Computed values

We ran DFT-PBEsol on CuV4Te4 [I4/m, tetragonal] and found that its mass per unit volume is 7.15 g/cc and its DOS at the Fermi level is 0.66 per eV per atom.

When Bi3IrS3 [R3, rhombohedral] is calculated with vdW-DF3-opt2, the volume per atom is 24 Å³/atom.

We ran DFT-r2SCAN on TiFeAs [I4/mmm] and found that its formation energy is -0.7 eV atom⁻¹.

When MnCu4P2 [P42/mnm] is calculated with r2SCAN+rVV10, the volume per atom is 13 Å³/atom.

When ahrensite (Fe2SiO4) is calculated with r2SCAN+U, the largest atomic magnetic moment is 3.50 μ_B, the J_s is 0.00 T and the magnetic energy difference ΔE = E_other − E_FM (lowest-energy other order) is -6 meV per magnetic atom. When Fe2SiO4 (Pnma) is measured, the ordered moment is 4.4 μB (single crystal, for Fe, single-crystal neutron diffraction).

We ran DFT-r2SCAN on BaThO3 [Pnma, orthorhombic] and found that its formation energy is -3.6 eV atom⁻¹.

When NaLaTiO4 [Ama2, orthorhombic] is calculated with DFT-HSE06, the computed minimum vertical gap between the valence and conduction bands is 5.97 eV.

When Mg11Bi8 [P-3m1] is calculated with DFT-PBE, the mass per unit volume is 5.68 g/cc, the energy relative to competing phases is 44 meV atom⁻¹, the cohesive energy (E_coh) is 2.10 eV atom⁻¹ and the DOS at the Fermi level is 0.39 per eV per atom.

When Hg2ZrOF6 [Fd-3m, cubic] is calculated with DFT-r2SCAN, the mass per unit volume is 7.60 g/cc, the energy relative to competing phases is 33 meV atom⁻¹ and the cohesive energy (E_coh) is 4.06 eV atom⁻¹.

When NiMnS2 [R3m, rhombohedral] (start: HSE06) is calculated with spin-polarised G0W0@HSE06, the separation between the conduction band edge and the lowest unoccupied d level in G₀W₀ starting from HSE06 is 0.19 eV.

We ran DFT-r2SCAN on Ba2Mn2CuAlP4 [P4_2/nmc, tetragonal] and found that its mass per unit volume is 4.78 g/cc, its energy relative to competing phases is -2 meV atom⁻¹ and its cohesive energy (E_coh) is 4.12 eV atom⁻¹.

When KCrO2 [R3m, rhombohedral] is calculated with DFT-r2SCAN, the formation energy is -2.1 eV atom⁻¹.

We ran DFT-r2SCAN on Cs3CuO3 [Cmcm] and found that its largest atomic magnetic moment is 0.76 μ_B, its J_s is 0.00 T and its magnetic energy difference ΔE = E_other − E_FM (lowest-energy other order) is -1 meV per magnetic atom.

We ran HSEsol on YInSe2 [Amm2] and found that its net magnetization is 0.0 Bohr magnetons per atom.

When CdMnBr4 [R-3m, rhombohedral] is calculated with r2SCAN+rVV10, the formation energy is -1.1 eV atom⁻¹.

We ran DFT-r2SCAN on Rb2NiH2 [I4/mmm, tetragonal] and found that its formation energy is 0.0 eV atom⁻¹.